1. cubic tantalum carbide: DFT-PBEsol density of states N(E) averaged over approximately E$_{F}$ ± 0.2 eV 0.312 states/eV per atom, avg. Fermi velocity v$_{F}$ 9.621 10⁵ m/s
2. HfSi$_{2}$CGe$_{2}$ in Imm2: DFT-PBEsol density of states N(E) averaged over approximately E$_{F}$ ± 0.2 eV 0.362 states/eV per atom
3. Ru2BSb in P21: RPBE density of states N(E) averaged over approximately E$_{F}$ ± 0.2 eV 0.824 states/eV per atom
4. Ga$_{3}$LuTe$_{4}$ in I422: DFT-PBEsol density of states N(E) averaged over approximately E$_{F}$ ± 0.2 eV 0.393 states/eV per atom
5. Sn$_{2}$Mn$_{5}$ScC$_{2}$ in I4/mmm, ε$_{biax}$ = +1.5% in the (110) plane: DFT-PBE (remark: doubtful) density of states N(E) averaged over approximately E$_{F}$ ± 0.2 eV 0.792 states/eV per atom
6. Ga$_{4}$PtRhLi$_{2}$ in R$\bar{3}$m, ε$_{biax}$ = +2% in the (0001) plane: DFT-r2SCAN density of states N(E) averaged over approximately E$_{F}$ ± 0.2 eV 0.328 states/eV per atom, strain-induced change in total energy 7.752 meV/atom, mean in-plane stress σ$_{∥}$ (positive = tensile) 4.300 GPa
7. Ir$_{2}$Si in P6$_{3}$/mmc, in the Pt$_{2}$Si lattice: DFT-PBEsol density of states N(E) averaged over approximately E$_{F}$ ± 0.2 eV 0.918 states/eV per atom
8. V2O2Se in I41md: DFT-PBEsol density of states N(E) averaged over approximately E$_{F}$ ± 0.2 eV 0.831 states/eV per atom, spin polarization ratio near the Fermi energy 28.47 %, largest on-site spin moment 1.133 Bohr magnetons
9. PtAgMo$_{6}$ in Pm$\bar{3}$: DFT-PBE density of states N(E) averaged over approximately E$_{F}$ ± 0.2 eV 0.787 states/eV per atom
10. C40 tantalum disilicide in P6$_{2}$22: DFT-PBEsol density of states N(E) averaged over approximately E$_{F}$ ± 0.2 eV 0.366 states/eV per atom, G$_{Hill}$ 152.2 GPa, Young's modulus (Voigt–Reuss–Hill average) 363.1 GPa, relative energy E$_{rel}$ (reference: P6422 structure) 0.00 meV/atom, Poisson's ratio (Voigt–Reuss–Hill average) 0.193, polycrystalline longitudinal elastic wave velocity v$_{l}$ 6.603 km/s [experiment: shear modulus 151 GPa (295 K, resonant ultrasound spectroscopy), Young's modulus 359 GPa (295 K, resonant ultrasound spectroscopy), Poisson's ratio 0.19 (295 K, resonant ultrasound spectroscopy)]
11. hexagonal close-packed tantalum: DFT (LDA) density of states N(E) averaged over approximately E$_{F}$ ± 0.2 eV 1.233 states/eV per atom, avg. Fermi velocity v$_{F}$ 4.931 10⁵ m/s, energy relative to bcc 308.4 meV/atom
12. NbTa$_{3}$TiC$_{5}$ in R3m: DFT-PBEsol density of states N(E) averaged over approximately E$_{F}$ ± 0.2 eV 0.302 states/eV per atom